DFT results

compound	symmetry	theory	average volume per atom [Å³ per atom]	lab value
HgIn6Bi2	R-3m	PBE	29.3	-
NiCs3F6	No. 12	r²SCAN+U	20.3	-
Ni3TeO6	P-1	r²SCAN+U	11.0	Ni3TeO6 (R3): volume 10.34 Å³/atom (diffraction)
ThAlSbO6	No. 149	r2SCAN	12.6	-